Computed values

Calculations on ZnPb₃Se₂Te₂ (#160) with GFN1-xTB (tight binding) yield a lowest Γ-point phonon frequency excluding acoustic modes (imaginary reported as negative) of 28.47 cm⁻¹. Calculations on Au3Zn (P4/mmm) with DFT-PBEsol yield a lowest Γ-point phonon frequency excluding acoustic modes (imaginary reported as negative) of 65.05 cm⁻¹, a basal-plane resistivity due to electron-phonon scattering at 300 K of 6.016 micro-ohm cm, a phonon-induced electrical resistivity in the c direction at 300 K of 6.566 micro-ohm cm, an electron-phonon coupling constant λ of 0.359 and a mean free path le of conduction electrons at 300 K of 14.98 nm. Calculations on copper(II) selenite (CuSeO₃) (#2) (in the AgSeO₃ lattice) with r2SCAN+D3(BJ) (remark: doubtful: it relaxed to a cell whose proportions differ from the given one's by over 8%) yield a lowest Γ-point phonon frequency excluding acoustic modes (imaginary reported as negative) of 74.28 cm⁻¹. With DFT-HSE06, we obtain for Mo₂InKO₈ (#164) a lowest Γ-point phonon frequency excluding acoustic modes (imaginary reported as negative) of 47.58 cm⁻¹. Calculations on CaHOF (#160) (ε_biax = +1.6% in the (0001) plane, all other strains zero) with DFT-HSE06 yield a lowest Γ-point phonon frequency excluding acoustic modes (imaginary reported as negative) of 223.3 cm⁻¹. With MACE-MPA-0 (machine-learned potential), we obtain for CuRu₂W (#40) a lowest Γ-point phonon frequency excluding acoustic modes (imaginary reported as negative) of 67.98 cm⁻¹. With DFT-PBEsol, we obtain for SnGaTi₄ (#187) (ε_biax = -4.5% in the (112̄0) plane, all other strains zero) a lowest Γ-point phonon frequency excluding acoustic modes (imaginary reported as negative) of 90.29 cm⁻¹. Experiment gives InSe (R3m) a thermal conductivity of 8.5 W/(m K) (in the basal plane, 295 K, beam-offset time-domain thermoreflectance) and a thermal conductivity of 0.76 W/(m K) (along c, 295 K, time-domain thermoreflectance). Experiment gives InSe (γ, R3m) a thermal conductivity of 8.5 W/(m K) (in the basal plane). With r2SCAN+D3(BJ), we obtain for epsilon-InSe (P-6m2) a lowest Γ-point phonon frequency excluding acoustic modes (imaginary reported as negative) of 17.40 cm⁻¹, a direction-averaged lattice contribution to the thermal conductivity at 300 K of 7.740 W/m·K, an in-plane (⊥ c) lattice thermal conductivity at 300 K of 11.06 W/m·K, a c-axis κ_lat at 300 K of 1.089 W/m·K and an average κL at 300 K (isotopically pure) of 7.897 W/m·K. Calculations on HgNa₂SiS₄ (#121) (uniaxial strain ε = -1.5% along [110]) with DFT-r2SCAN yield a lowest Γ-point phonon frequency excluding acoustic modes (imaginary reported as negative) of 42.34 cm⁻¹. With DFT-PBEsol, we obtain for Ti₄AsN₂S (#187) a lowest Γ-point phonon frequency excluding acoustic modes (imaginary reported as negative) of 145.8 cm⁻¹, a basal-plane resistivity due to electron-phonon scattering at 300 K of 18.13 micro-ohm cm, a phonon-induced electrical resistivity in the c direction at 300 K of 21.83 micro-ohm cm, an electron-phonon coupling constant λ of 0.286 and a mean free path le of conduction electrons at 300 K of 9.104 nm. Calculations on InBrI₂ (#8) with PET-OMAD-S+D3(BJ) (machine-learned potential) yield a lowest Γ-point phonon frequency excluding acoustic modes (imaginary reported as negative) of 32.41 cm⁻¹. With DFT-r2SCAN, we obtain for BSi₂As (#122) (ε_biax = +1% in the (100) plane, all other strains zero) a lowest Γ-point phonon frequency excluding acoustic modes (imaginary reported as negative) of 159.1 cm⁻¹. With SevenNet-0 (machine-learned potential), we obtain for CdHgBeTe₃ (#44) a lowest Γ-point phonon frequency excluding acoustic modes (imaginary reported as negative) of 26.74 cm⁻¹. Calculations on IrSnNaH₆ (#156) with DFT-r2SCAN yield a lowest Γ-point phonon frequency excluding acoustic modes (imaginary reported as negative) of -98.75 cm⁻¹, an average ε∞ of 5.937 and a n∞ (orientational average) of 2.437. Calculations on ZrAuBr6 (P-1) with rVV10 yield a lowest Γ-point phonon frequency excluding acoustic modes (imaginary reported as negative) of 35.33 cm⁻¹. Calculations on Cd₂RaP₂ (#164) with DFT-r2SCAN yield a lowest Γ-point phonon frequency excluding acoustic modes (imaginary reported as negative) of 67.11 cm⁻¹. With GFN1-xTB (tight binding), we obtain for Ti (P6/mmm) (+1.5% uniaxial strain along [0001]) a lowest Γ-point phonon frequency excluding acoustic modes (imaginary reported as negative) of -44.02 cm⁻¹. As measured, ZnGeN2 (Pna21) has a refractive index of 2.46 (film, at 632.8 nm, along c, ellipsometry). Calculations on β-NaFeO2-type zinc germanium dinitride (+1.5% (001) biaxial strain) with DFT-PBEsol yield a lowest Γ-point phonon frequency excluding acoustic modes (imaginary reported as negative) of 126.0 cm⁻¹, an average ε∞ of 6.163 and a n∞ (orientational average) of 2.482. Calculations on ZnCdMg₂O₄ (#115) (2 GPa) with DFT-PBEsol yield a lowest Γ-point phonon frequency excluding acoustic modes (imaginary reported as negative) of 74.70 cm⁻¹, a direction-averaged lattice contribution to the thermal conductivity at 300 K of 20.14 W/m·K, an in-plane (⊥ c) lattice thermal conductivity at 300 K of 25.45 W/m·K, a c-axis κ_lat at 300 K of 9.533 W/m·K and an average κL at 300 K (isotopically pure) of 21.35 W/m·K. With DFT-r2SCAN, we obtain for K₃CsSe₂ (#115) a lowest Γ-point phonon frequency excluding acoustic modes (imaginary reported as negative) of 52.53 cm⁻¹, a direction-averaged lattice contribution to the thermal conductivity at 300 K of 0.792 W/m·K, an in-plane (⊥ c) lattice thermal conductivity at 300 K of 0.875 W/m·K, a c-axis κ_lat at 300 K of 0.625 W/m·K and an average κL at 300 K (isotopically pure) of 0.793 W/m·K. Calculations on fluorite-type In₂Au (+1.5% [110] uniaxial strain, lateral dimensions fixed) with SOGGA11 yield a lowest Γ-point phonon frequency excluding acoustic modes (imaginary reported as negative) of 114.5 cm⁻¹. With DFT-PBEsol, we obtain for Pt₅PdCo₂ (#139) (uniaxial strain ε = +1.2% along [001]) a lowest Γ-point phonon frequency excluding acoustic modes (imaginary reported as negative) of 58.86 cm⁻¹. Calculations on PbCdCu₂S₂Se₂ (#5) (in the Cu₂CdGeS₂Se₂ lattice) with PET-OMAD-S (machine-learned potential) yield a lowest Γ-point phonon frequency excluding acoustic modes (imaginary reported as negative) of 24.65 cm⁻¹. With DFT-r2SCAN, we obtain for Zn₂SSe (#122) (-1% (110) biaxial strain) a lowest Γ-point phonon frequency excluding acoustic modes (imaginary reported as negative) of 78.82 cm⁻¹.